First-principles data

According to GGA-PBEsol, the (010) surface plane of Mg1 Ru1 Y1 [Cmcm] (thickness t = 13.6 Å) has an E_vac − EF of 3.4 eV.
According to GGA-PBEsol, the (101) surface plane of Zr2Si (dizirconium silicide) [I4/mcm] (thickness t = 4.1 Å) has an E_vac − EF of 3.5 eV.
At the GGA-PBEsol level, a (001) film of NiGe (nickel germanide) (~9 Å thick, outermost Ge replaced by Si) shows an E_vac − EF of 4.4 eV.
According to r2SCAN meta-GGA, the (100) surface plane of Hf1 Mo2 Si4 Ti1 [C2/m] (thickness t = 6.3 Å) has an E_vac − EF of 3.9 eV.
According to rev-vdW-DF2, a sheet of WAsBr [Pm] (2 layers) (remark: doubtful) has an E_vac − EF of 5.2 eV.
According to RPBE, the (11-20) surface plane of Ag1 Cu1 La2 Si2 [P-6m2] (thickness t = 8.5 Å) has an E_vac − EF of 2.9 eV.
At the r2SCAN meta-GGA level, the (101) surface plane of Cu1 Th2 [I4/mcm] (thickness t = 11.1 Å) shows an E_vac − EF of 3.1 eV.
At the r2SCAN meta-GGA level, the (10-10) surface plane of Al3 Co1 Ni2 [P-3m1] (thickness t = 14.0 Å) shows an E_vac − EF of 4.5 eV.
At the GGA-PBEsol level, the (0001) surface plane of D019 yttrium trialuminide (thickness t = 6.8 Å) shows an E_vac − EF of 3.7 eV.
At the DFT-LDA level, the (001) surface plane of Pt1 Sn4 [Ccce] (thickness t = 6.4 Å) shows an E_vac − EF of 4.4 eV. In the lab, Pt1 Sn4 (orthorhombic Pt1 Sn4, Ccce) shows a work function of 4.7 eV (film, (010) face, photoemission secondary electron cut-off).
According to GGA-PBEsol, the (110) surface of full-Heusler Co2ZrGa [Fm-3m] (8.5 Å film) has an E_vac − EF of 4.1 eV.
According to r2SCAN meta-GGA, the (11-20) surface plane of Hf1 Mo1 N2 [P-6m2] (thickness t = 5.4 Å) has an E_vac − EF of 3.5 eV.
According to DFT-LDA, a sheet of WMoTe4 [Pmn21] (1 layer) has an E_vac − EF of 4.8 eV.
According to GGA-PBE, the (001) surface plane of Ni3 Sn4 [C2/m] (thickness t = 15.3 Å) has an E_vac − EF of 4.3 eV.
According to r2SCAN meta-GGA, the (100) surface of SrSnP [P4/nmm] (4.3 Å film) has an E_vac − EF of 3.4 eV.
At the r2SCAN+rVV10 level, a sheet of Hf1 Se1 Te1 [P3m1] (1L) shows an E_vac − EF of 4.8 eV.
At the r2SCAN meta-GGA level, the (001) surface plane of MoSi2-type Au2Al (thickness t = 17.4 Å) shows an E_vac − EF of 4.9 eV.
At the GGA-PBEsol level, the (11-20) surface plane of WC-type molybdenum mononitride (thickness t = 7.1 Å) shows an E_vac − EF of 4.4 eV. When MoN (phase not stated) is measured, the work function is 5.33 eV (capacitor top electrode material).
At the GGA-PBEsol level, the (100) surface plane of Mo1 Si4 W1 [Cmmm] (thickness t = 6.8 Å) shows an E_vac − EF of 4.3 eV.
At the GGA-PBE level, the (111) surface plane of face-centered cubic platinum (thickness t = 20.5 Å) shows an E_vac − EF of 5.6 eV. In experiments on the (111) surface of Pt (Fm-3m), the work function is 5.7 eV ((111) face, experimental).
At the GGA-PBEsol level, the (10-11) surface plane of Fe3 Re1 [P63/mmc] (thickness t = 8.8 Å) (remark: doubtful) shows an E_vac − EF of 4.7 eV.
At the DFT-LDA level, a sheet of 4Ha-niobium diselenide (4-layer) shows an E_vac − EF of 5.9 eV. Experimentally, NbSe2 (P63/mmc) has a work function of 5.9 eV.
According to GGA-PBE, the (110) surface of LiZn [Pm-3m] (12.9 Å film) has an E_vac − EF of 3.3 eV.
According to rVV10, the (100) surface of RuB2 [Pmmn] (5.7 Å film) has an E_vac − EF of 5.2 eV.